Calculations on eta-AuSn4 in Ccce (-1% biaxial strain in the (001) plane) with PBEsol yield a volume per atom of 24.6 Å³ per atom. In experiments on unstrained AuSn4 (Aea2), the volume is 24.84 Å³/atom (diffraction).